{"compound": "V₂ZrPd₄Ge₂Si₂", "space_group": "Immm, #71", "method": "r2SCAN meta-GGA", "remark": "doubtful", "cell volume per atom [Å3/atom]": 15.5}
{"compound": "Co4Pd3Ni3", "space_group": "P3m1", "system": "-2% uniaxial strain along [11-20]", "method": "EAM (force field)", "cell volume per atom [Å3/atom]": 12.3}
{"compound": "C₇H₉NO₆S", "space_group": "P1̄, #2", "method": "LMBJ", "calculated energy gap [eV]": 3.86}
{"compound": "ordered Cd₀.₂Hg₀.₈Se₀.₄Te₀.₆", "space_group": "I4̄m2, #119", "method": "Stillinger-Weber (force field)", "G_VRH [GPa]": 16.90, "Hill-averaged Young's modulus [GPa]": 45.15, "C11 [GPa]": 70.40, "C12 [GPa]": 29.67, "C13 [GPa]": 37.26, "C33 [GPa]": 62.27}
{"compound": "Hf2TaW6", "space_group": "C2/m", "system": "on the lattice of Ti2TaW6", "method": "r2SCAN-L", "D(E) averaged from about 0.2 eV below to about 0.2 eV above E_F [states/eV per atom]": 0.712}
{"compound": "Ru₁₃Sn₃", "space_group": "Pm3̄m, #221", "method": "PET-OMat-S (machine-learned potential)", "lowest zone-centre optic mode frequency (negative when imaginary) [cm-1]": -160.7}
{"compound": "C6H4F8N2O6", "space_group": "P-1", "system": "-1.5% uniaxial strain along [100]", "method": "r2SCAN+rVV10", "remark": "doubtful", "electron effective mass [mₑ]": 7.64}
{"compound": "In₇Ge₅", "space_group": "Pmm2, #25", "method": "PET-MAD-S 1.6 (machine-learned potential)", "remark": "without LO-TO splitting", "highest-frequency Γ mode without LO–TO splitting [cm-1]": 142}
{"compound": "WCu₃", "space_group": "Fm3̄m, #225", "system": "biaxially strained by -2.4% in the (001) plane", "method": "r2SCAN-L", "cell volume per atom [Å3/atom]": 12.8}
{"compound": "Sb₄O₂S₂TeSe", "space_group": "P1̄, #2", "system": "P1̄ site ordering, fraction of unlike pairs = 67%", "method": "HSE06+D3", "remark": "doubtful: the cells may differ in a second way, such as a distortion that only some of them made, so their differences needn't come from the stated change", "E − E(Cm ordering) [meV atom⁻¹]": 1.807}
{"compound": "K₆AsBi", "space_group": "P6̄m2, #187", "system": "biaxially strained by +1% in the (101̄0) plane", "method": "DFT (PBEsol)", "cell volume per atom [Å3/atom]": 40.9}
{"compound": "Cu₄AuSn", "space_group": "C2, #5", "method": "HSE06 hybrid DFT", "calculated energy gap [eV]": 0.00}
{"compound": "AgPO3", "space_group": "R-3", "method": "DFT-LDA", "electron effective mass [mₑ]": 0.40}
{"compound": "Ta₄Pd₃Pt", "space_group": "Fmm2, #42", "method": "SOGGA", "cell volume per atom [Å3/atom]": 15.7}
{"compound": "ordered Na₀.₅Li₀.₅NbS₂", "space_group": "P3̄m1, #164", "method": "PET-OMat-S (machine-learned potential)", "cell volume per atom [Å3/atom]": 17.1}
{"compound": "Ge4SiC5", "space_group": "Cm", "system": "+0.5% uniaxial strain along [010]", "method": "r2SCAN meta-GGA", "remark": "doubtful", "D(E) averaged from about 0.2 eV below to about 0.2 eV above E_F [states/eV per atom]": 0.093}
{"compound": "LaAlTa₂O₈", "space_group": "P2, #3", "method": "WC", "remark": "doubtful: it includes the strain energy of another functional's geometry", "formation energy [eV per atom]": -3.00}
{"compound": "Ga₂AlN₂As", "space_group": "P6₃mc, #186", "method": "rev-vdW-DF2", "cell volume per atom [Å3/atom]": 15.4}
{"compound": "MgTiGa₂", "space_group": "P4/mmm, #123", "method": "TM", "cell volume per atom [Å3/atom]": 15.9}
{"compound": "FePtPdNi", "space_group": "P2/m, #10", "method": "MACE-MPA-0 (machine-learned potential)", "G_VRH [GPa]": 81.99, "Hill-averaged Young's modulus [GPa]": 216.2, "Poisson's ratio from the Hill-averaged bulk and shear moduli": 0.318, "speed of sound (longitudinal, polycrystalline) [km/s]": 4.968, "v_t (polycrystal) [km/s]": 2.566, "θ_D^el [K]": 356.0}
{"compound": "VS2", "space_group": "P42/mnm", "method": "DFT (PBEsol)", "D(E) averaged from about 0.2 eV below to about 0.2 eV above E_F [states/eV per atom]": 0.776}
{"compound": "cubic CsPbCl₃", "system": "uniaxially strained by +3% along [110]", "measured": "unstrained CsPbCl3 (Pm-3m): volume = 35.22 Å³/atom (diffraction)", "method": "r2SCAN meta-GGA", "cell volume per atom [Å3/atom]": 36.8}
{"compound": "Ta₃WSe₈", "space_group": "R3̄m, #166", "method": "HSE06 hybrid DFT", "calculated energy gap [eV]": 0.00}
{"compound": "BaVI₄", "space_group": "P2/m, #10", "method": "HSE06+D3(BJ)", "maximum local spin moment [Bohr magnetons]": 2.695}
{"compound": "Y₂FeC₂", "space_group": "C2/m, #12", "system": "AFM stacking of FM (100) layers", "method": "TM", "total magnetic moment per atom [μB per atom]": 0.00}
{"compound": "Ce2CuO4", "space_group": "I4/mmm", "method": "LDA (VWN)", "D(E) averaged from about 0.2 eV below to about 0.2 eV above E_F [states/eV per atom]": 1.562, "spin polarization near the Fermi level [%]": 73.52, "maximum local spin moment [Bohr magnetons]": 0.552}
{"compound": "ordered GaSe₀.₅S₀.₅", "space_group": "R3m, #160", "system": "biaxially strained by +2% in the (0001) plane", "method": "rev-vdW-DF2", "electron effective mass [mₑ]": 0.12}
{"compound": "NbMoCr₃C₂", "space_group": "Cm, #8", "system": "uniaxially strained by -2% along [001]", "method": "DFT (PBEsol)", "energy relative to the unstrained structure [meV atom⁻¹]": 2.157, "applied uniaxial stress (σ > 0 for tension) [GPa]": -3.089}
{"compound": "Rh₄Cu₂In₂BC", "space_group": "I4/mmm, #139", "method": "rMGGAC", "D(E) averaged from about 0.2 eV below to about 0.2 eV above E_F [states/eV per atom]": 0.311}
{"compound": "Co₂Ag₃Ru₃", "space_group": "Amm2, #38", "method": "DFT-LDA", "total magnetic moment per atom [μB per atom]": 0.14}
{"compound": "SrPtZnAs₂", "space_group": "I4̄m2, #119", "method": "PET-MAD-S 1.6 (machine-learned potential)", "G_VRH [GPa]": 12.42, "Hill-averaged Young's modulus [GPa]": 34.78, "C11 [GPa]": 116.2, "C12 [GPa]": 35.20, "C13 [GPa]": 52.68, "C33 [GPa]": 53.62}
{"compound": "Fe₂Al₃", "space_group": "P3̄m1, #164", "system": "keeping the Fe₂Ga₃ lattice", "method": "TASK", "D(E) averaged from about 0.2 eV below to about 0.2 eV above E_F [states/eV per atom]": 0.322, "spin polarization near the Fermi level [%]": -40.63, "maximum local spin moment [Bohr magnetons]": 2.431}